First-principles data

AlInSc2N4 (R-3m, No. 166), +1% strain applied along the [0001] axis by DFT (PBEsol) (remark: without LO-TO splitting) -> highest zone-center phonon 668 cm-1
Ga4TeSe2S (P3m1, No. 156), -1.2% (0001) biaxial strain by PBE+D3(BJ) (remark: without LO-TO splitting) -> highest zone-center phonon 318 cm-1
wurtzite aluminium arsenide (P63mc, No. 186), +3% (0001) biaxial strain by SCAN (remark: without LO-TO splitting) -> highest zone-center phonon 353 cm-1 [experimental value: unstrained AlAs (zinc blende, F-43m): highest zone-centre phonon 363 cm⁻¹ (Raman)]
TaBiSn2O6 (Pmm2, No. 25) by rVV10 (remark: without LO-TO splitting) -> highest zone-center phonon 812 cm-1
ScGaN2 (R-3m) by SevenNet-0+D3(BJ) (machine-learned potential) (remark: without LO-TO splitting) -> highest zone-center phonon 675 cm-1
GaInS2 (P-6m2, No. 187) by PET-OMAD-S+D3(BJ) (machine-learned potential) (remark: without LO-TO splitting) -> highest zone-center phonon 337 cm-1
Sc2Se2Te (I-4m2, No. 119) by SevenNet-0 (machine-learned potential) (remark: without LO-TO splitting) -> highest zone-center phonon 269 cm-1
Ga2In3YN6 (P3m1, No. 156) by MACE-MPA-0 (machine-learned potential) (remark: without LO-TO splitting) -> highest zone-center phonon 533 cm-1